Calculated properties

Q: What does r2SCAN meta-GGA give for triclinic AgAu5In4Sb4 (P-1, no. 2) (at 1.5 GPa)?
A: The length of lattice vector a is 6.811 Å, the b lattice parameter is 6.831 Å, the cell parameter along the c axis is 8.179 Å, the ρ is 10.22 g/cm3, the nearest-neighbor distance averaged over all atoms is 2.734 Å and the shortest In–neighbor distance in the first coordination shell is 2.753 Å.

Q: What does r2SCAN meta-GGA give for monoclinic Ag10Te4SeS (C2, no. 5) (at 3 GPa)?
A: The length of lattice vector a is 4.524 Å, the b lattice parameter is 13.33 Å, the cell parameter along the c axis is 12.73 Å, the ρ is 7.363 g/cm3, the nearest-neighbor distance averaged over all atoms is 2.603 Å and the shortest Te–neighbor distance in the first coordination shell is 2.707 Å.

Task: estimate the r2SCAN meta-GGA result for tetragonal strontium nickel tungstate (I4/m, no. 87) (uniaxially strained by -2% along [001]).
Answer: length of lattice vector a 5.592 Å, cell parameter along the c axis 7.801 Å, ρ 6.995 g/cm3, nearest-neighbor distance averaged over all atoms 2.065 Å, shortest O–neighbor distance in the first coordination shell 1.907 Å and longest O–neighbour distance in the first coordination sphere 2.056 Å
When Sr2NiWO6 (tetragonal double perovskite, I4/m) is measured, the density is 6.97 g/cm³ (powder, nanostructure, 292 K, X-ray density, nanocrystalline, 49 nm crystallites, XRD Rietveld refinement). When unstrained Sr2NiWO6 (I4/m) is measured, a = 5.56, c = 7.919 Å (powder, X-ray diffraction).

Q: What does r2SCAN meta-GGA give for tetragonal Hf4PtPd (P4/mmm, no. 123) (+1.5% biaxial strain parallel to (001))?
A: The length of lattice vector a is 3.332 Å, the cell parameter along the c axis is 10.45 Å, the ρ is 14.53 g/cm3, the nearest-neighbor distance averaged over all atoms is 2.876 Å, the shortest Hf–neighbor distance in the first coordination shell is 2.867 Å and the longest Hf–neighbour distance in the first coordination sphere is 3.593 Å.

Task: estimate the DFT (PBEsol) result for tetragonal PbB2Te4 (I422, no. 97).
Answer: length of lattice vector a 7.851 Å, cell parameter along the c axis 6.009 Å, ρ 6.627 g/cm3 and nearest-neighbor distance averaged over all atoms 2.432 Å

Task: estimate the PBE+U result for orthorhombic Eu2Y4FeCu (Pmc21, no. 26).
Answer: length of lattice vector a 9.863 Å, b lattice parameter 6.502 Å and cell parameter along the c axis 7.217 Å

Q: What does r2SCAN meta-GGA give for Au2Ag2Ga (P4/mbm) (-1% uniaxial strain along [110])?
A: The length of lattice vector a is 6.703 Å, the cell parameter along the c axis is 4.135 Å, the ρ is 12.14 g/cm3, the nearest-neighbor distance averaged over all atoms is 2.647 Å, the shortest Au–neighbor distance in the first coordination shell is 2.550 Å and the longest Au–neighbour distance in the first coordination sphere is 2.900 Å.

Task: estimate the r2SCAN meta-GGA result for C4H12I4N2 (P-1) (at 4 GPa).
Answer: length of lattice vector a 6.273 Å, b lattice parameter 7.023 Å, cell parameter along the c axis 7.725 Å, ρ 3.664 g/cm3, nearest-neighbor distance averaged over all atoms 1.361 Å and shortest H–neighbor distance in the first coordination shell 1.031 Å
In experiments on C4H12I4N2 (P-1), a = 6.519, b = 7.495, c = 8.131 Å (single crystal, 295 K, single-crystal X-ray diffraction, on the paper's own axes).

Task: estimate the r2SCAN meta-GGA result for tetragonal Ta2NbRu3 (P4/mmm, no. 123).
Answer: length of lattice vector a 3.067 Å, cell parameter along the c axis 10.16 Å, ρ 13.16 g/cm3, nearest-neighbor distance averaged over all atoms 2.695 Å, shortest Ru–neighbor distance in the first coordination shell 2.635 Å and longest Ru–neighbour distance in the first coordination sphere 3.178 Å

Task: estimate the r2SCAN meta-GGA result for orthorhombic MgZr4N5 (Immm, no. 71) (-1.5% biaxial strain parallel to (001)).
Answer: length of lattice vector a 3.179 Å, b lattice parameter 4.466 Å, cell parameter along the c axis 16.24 Å, ρ 6.612 g/cm3, nearest-neighbor distance averaged over all atoms 2.233 Å and shortest Mg–neighbor distance in the first coordination shell 2.233 Å

Task: estimate the DFT (PBEsol) result for tetragonal Co3Pd5 (P4/mmm, no. 123).
Answer: length of lattice vector a 2.666 Å, cell parameter along the c axis 14.81 Å, ρ 11.19 g/cm3, nearest-neighbor distance averaged over all atoms 2.582 Å, shortest Pd–neighbor distance in the first coordination shell 2.572 Å and longest Pd–neighbour distance in the first coordination sphere 2.799 Å

Task: estimate the r2SCAN meta-GGA result for orthorhombic Y2Pt (Pnma, no. 62) (-1% biaxial strain parallel to (100)).
Answer: length of lattice vector a 7.231 Å, b lattice parameter 4.743 Å, cell parameter along the c axis 8.733 Å, ρ 8.271 g/cm3, nearest-neighbor distance averaged over all atoms 2.846 Å and shortest Y–neighbor distance in the first coordination shell 2.822 Å

Task: estimate the r2SCAN meta-GGA result for RuWO4 (Cmmm).
Answer: length of lattice vector a 6.765 Å, b lattice parameter 6.859 Å, cell parameter along the c axis 2.826 Å, ρ 8.839 g/cm3 and nearest-neighbor distance averaged over all atoms 1.962 Å

Task: estimate the HSE06 hybrid DFT result for Sn4Si3Ge (P3m1) (+1.5% biaxial strain in the (0001) plane).
Answer: length of lattice vector a 4.324 Å, cell parameter along the c axis 13.85 Å, ρ 4.678 g/cm3, nearest-neighbor distance averaged over all atoms 2.507 Å, shortest Sn–neighbor distance in the first coordination shell 2.633 Å and longest Sn–neighbour distance in the first coordination sphere 2.848 Å

Task: estimate the r2SCAN meta-GGA result for Y4LuP5 (I4/m).
Answer: length of lattice vector a 8.936 Å, cell parameter along the c axis 5.653 Å, ρ 5.043 g/cm3, nearest-neighbor distance averaged over all atoms 2.808 Å, shortest P–neighbor distance in the first coordination shell 2.795 Å and longest P–neighbour distance in the first coordination sphere 2.850 Å

Q: What does r²SCAN+D3(BJ) give for hexagonal niobium ditelluride (P63/mmc, no. 194) (+1% biaxial strain parallel to (0001))?
A: The length of lattice vector a is 3.730 Å, the cell parameter along the c axis is 26.64 Å, the ρ is 7.203 g/cm3, the nearest-neighbor distance averaged over all atoms is 2.801 Å, the shortest Te–neighbor distance in the first coordination shell is 2.797 Å and the longest Te–neighbour distance in the first coordination sphere is 2.804 Å.
Experimentally, unstrained NbTe2 (hexagonal) has a density of 7.62 g/cm³.

Task: estimate the r2SCAN meta-GGA result for monoclinic BiTeSe3 (P21/m, no. 11) (at 1 GPa).
Answer: length of lattice vector a 6.873 Å, b lattice parameter 4.340 Å, cell parameter along the c axis 10.52 Å, ρ 6.149 g/cm3, nearest-neighbor distance averaged over all atoms 2.726 Å and shortest Se–neighbor distance in the first coordination shell 2.469 Å

Task: estimate the DFT (PBEsol) result for hexagonal FeCo3Ni3 (P63/m, no. 176) (-1.2% biaxial strain parallel to (0001)).
Answer: length of lattice vector a 6.435 Å, cell parameter along the c axis 4.013 Å, ρ 9.434 g/cm3, nearest-neighbor distance averaged over all atoms 2.412 Å, shortest Co–neighbor distance in the first coordination shell 2.396 Å and longest Co–neighbour distance in the first coordination sphere 2.456 Å

Task: estimate the DFT (PBEsol) result for monoclinic ReAu3Cu (C2/c, no. 15).
Answer: length of lattice vector a 4.754 Å, b lattice parameter 14.05 Å, cell parameter along the c axis 4.766 Å, ρ 17.96 g/cm3, nearest-neighbor distance averaged over all atoms 2.720 Å and β (conventional cell) 102.5 deg

Q: What does r2SCAN meta-GGA give for triclinic PdPt3Si4 (P-1, no. 2) (uniaxially strained by -4.5% along [100])?
A: The length of lattice vector a is 6.345 Å, the b lattice parameter is 6.715 Å, the cell parameter along the c axis is 7.032 Å, the ρ is 11.30 g/cm3, the nearest-neighbor distance averaged over all atoms is 2.406 Å and the shortest Pt–neighbor distance in the first coordination shell is 2.394 Å.

Q: What does r2SCAN meta-GGA give for Ni3AuSn2 (P6/mmm) (P6/mmm order with 67% unlike pairs)?
A: The length of lattice vector a is 5.233 Å, the cell parameter along the c axis is 4.216 Å, the ρ is 10.14 g/cm3 and the nearest-neighbor distance averaged over all atoms is 2.597 Å.

Task: estimate the r²SCAN+D3(BJ) result for orthorhombic InGaS3 (Cmc21, no. 36) (-2.4% biaxial strain parallel to (010)).
Answer: length of lattice vector a 3.672 Å, b lattice parameter 19.58 Å, cell parameter along the c axis 6.005 Å, ρ 4.317 g/cm3, nearest-neighbor distance averaged over all atoms 2.309 Å and shortest S–neighbor distance in the first coordination shell 2.208 Å
When InGaS3 (Cmc21) is measured, a = 3.811, b = 19.06, c = 6.194 Å (on the paper's own axes).

Task: estimate the HSE06 hybrid DFT result for tetragonal lead metastannate (I4/mcm, no. 140) (-0.75% biaxial strain parallel to (001)).
Answer: length of lattice vector a 5.664 Å, cell parameter along the c axis 8.309 Å, ρ 9.318 g/cm3, nearest-neighbor distance averaged over all atoms 2.165 Å, shortest Pb–neighbor distance in the first coordination shell 2.623 Å and longest Pb–neighbour distance in the first coordination sphere 2.832 Å
In the lab, unstrained PbSnO3 (phase not stated) shows a density of 8.1 g/cm³.

Task: estimate the r2SCAN meta-GGA result for tetragonal Nb4Si4BiSb3 (I4mm, no. 107).
Answer: length of lattice vector a 5.193 Å, cell parameter along the c axis 16.54 Å, ρ 7.879 g/cm3 and nearest-neighbor distance averaged over all atoms 2.710 Å

Task: estimate the HSE06+D3 result for LiO2Br (P42/ncm) (+2.4% biaxial strain in the (001) plane).
Answer: length of lattice vector a 4.954 Å, ρ 3.399 g/cm3, nearest-neighbor distance averaged over all atoms 1.795 Å, shortest Li–neighbor distance in the first coordination shell 1.990 Å and longest Li–neighbour distance in the first coordination sphere 1.990 Å

Q: What does r2SCAN meta-GGA give for orthorhombic TcPt3O6 (Cmmm, no. 65) (-3% biaxial strain parallel to (010))?
A: The length of lattice vector a is 6.541 Å, the b lattice parameter is 10.12 Å, the cell parameter along the c axis is 3.323 Å, the ρ is 11.77 g/cm3, the nearest-neighbor distance averaged over all atoms is 2.006 Å and the shortest O–neighbor distance in the first coordination shell is 1.964 Å.

Q: What does r²SCAN+D3(BJ) give for C10H6N2O4 (P-1) (at 3 GPa)?
A: The length of lattice vector a is 6.643 Å, the b lattice parameter is 7.133 Å, the cell parameter along the c axis is 8.882 Å, the ρ is 1.918 g/cm3, the nearest-neighbor distance averaged over all atoms is 1.174 Å and the shortest N–neighbor distance in the first coordination shell is 1.222 Å.

Task: estimate the r2SCAN meta-GGA result for SrIr2P2 (I4/mmm) (-3% uniaxial strain along [110]).
Answer: length of lattice vector a 3.892 Å, cell parameter along the c axis 12.17 Å, ρ 9.627 g/cm3, nearest-neighbor distance averaged over all atoms 2.520 Å, shortest Sr–neighbor distance in the first coordination shell 3.210 Å and longest Sr–neighbour distance in the first coordination sphere 3.612 Å

Q: What does r2SCAN meta-GGA give for tetragonal NbCu (P4/nmm, no. 129)?
A: The length of lattice vector a is 3.272 Å, the cell parameter along the c axis is 5.675 Å, the ρ is 8.555 g/cm3 and the nearest-neighbor distance averaged over all atoms is 2.642 Å.

Task: estimate the r2SCAN meta-GGA result for cubic Cu6SiO8 (Fm-3m, no. 225) (at 6 GPa).
Answer: length of lattice vector a 8.841 Å, ρ 5.165 g/cm3, nearest-neighbor distance averaged over all atoms 1.888 Å and Si-site bond length averaged over the 8 nearest neighbours 2.034 Å

Q: What does r2SCAN meta-GGA give for rhombohedral CdIn2SiO6 (R3, no. 146) (uniaxially strained by +3% along [0001])?
A: The length of lattice vector a is 5.377 Å, the cell parameter along the c axis is 27.27 Å, the ρ is 6.802 g/cm3, the nearest-neighbor distance averaged over all atoms is 1.917 Å, the shortest In–neighbor distance in the first coordination shell is 2.070 Å and the longest In–neighbour distance in the first coordination sphere is 2.336 Å.

Task: estimate the r²SCAN+rVV10 result for SnMoSe3Te (Pm).
Answer: length of lattice vector a 6.648 Å, b lattice parameter 3.555 Å, cell parameter along the c axis 6.725 Å, ρ 6.422 g/cm3, nearest-neighbor distance averaged over all atoms 2.611 Å and β (conventional cell) 109.6 deg